DFT (r2SCAN) gives a neutral F interstitial in NaLaHf2O6 in Imm2 (30-atom cell) a net magnetic moment of the simulation cell (spin only) of 1 μ_B and a maximum spin magnetic moment on a single atom of 0.512 μ_B.
hybrid DFT (HSE06) predicts that the point defect P_{Ge} (site 1 of 3) in C5 Ge3 Si8 in No. 8 (1 in every 6 substituted) has a density of states N(E) averaged over approximately EF ± 0.4 eV of 0.095 states/eV per atom.
DFT-PBEsol gives the point defect Ga_{Zn} (next to 1 Ni, 7 Rh and 6 Zn) in Ni1 Rh2 Zn3 in No. 164 (1 in every 18 substituted) a density of states N(E) averaged over approximately EF ± 0.4 eV of 0.463 states/eV per atom.
DFT (r2SCAN) predicts that Al3 Ga1 In1 Ir1 Nd1 in No. 69 (remark: not the ground state) has a density of states N(E) averaged over approximately EF ± 0.4 eV of 0.437 states/eV per atom, a spin polarization near the Fermi level of 40.19 % and a maximum spin magnetic moment on a single atom of 2.819 μ_B.
MEAM (force field) predicts that a (100)-oriented Fe7 Mn1 surface in No. 139 (9.9 Å slab) has a specific surface energy of 2.23 J/m2.
MS-B86bl predicts that a neutral Hf-on-Rh antisite in Hf2Rh in Fd-3m (24-atom cell, Rh-rich) (remark: doubtful: it includes the strain energy of another functional's geometry) has an E_form of 2.90 eV.
PBEsol+DMFT gives a (110)-oriented Fe1 In1 Rh2 surface in No. 225 (8.7 Å slab) a largest persistent d-electron local moment in the paramagnet of 3.024 μ_B and a largest instantaneous d-electron local moment of 3.143 μ_B.
As measured, P1 Te1 U1 (I4/mmm) has a saturation moment per atom of 0.4567 μB (5 K, spontaneous moment from easy-axis magnetisation). DFT-PBEsol gives P1 Te1 U1 in No. 139 a net magnetic moment μ of 0.50 μB/atom.
SevenNet-0 (machine-learned potential) gives Sc2Pd2Sn in P4/mbm an enthalpy of formation of -0.91 eV/atom.
WC predicts that the neutral point defect Te_{i} in Bi1 La2 Sb1 Te2 in No. 115 (24-atom supercell) has a calculated HOMO-LUMO energy gap ΔEHL of 0.000 eV.
DFT (r2SCAN) predicts that Ga3AlPN2As in Pm has a mean bond length at the P site for 4-fold coordination of 2.340 Å and a mean bond length at the N site for 4-fold coordination of 2.001 Å.
hybrid DFT (HSE06) gives Bi1 K2 Rb1 in No. 225 a calculated largest eigenvalue gap in the neighborhood of the Fermi level of 0.839 eV and a calculated HOMO-LUMO energy gap ΔEHL of 0.839 eV.
DFT (r2SCAN) predicts that the neutral point defect V_{F} in Ba1 F6 Mn1 Zn1 in No. 149 (27-atom supercell) has a greatest distance moved by any host atom of 0.399 Å.
HLE16 gives a (10-10)-oriented Cl6 Pu1 Rb2 surface in No. 164 (6.3 Å slab) a calculated bandgap energy of 0.33 eV.
DFT (r2SCAN) gives Au1 Cl4 K1 in No. 14 a calculated minimum direct energy gap of 1.661 eV.
r2SCAN+SOC predicts that a (010)-oriented Cl1 N2 Sr2 surface in No. 15 (8.1 Å slab) has a conduction band minimum below the vacuum level of 1.29 eV.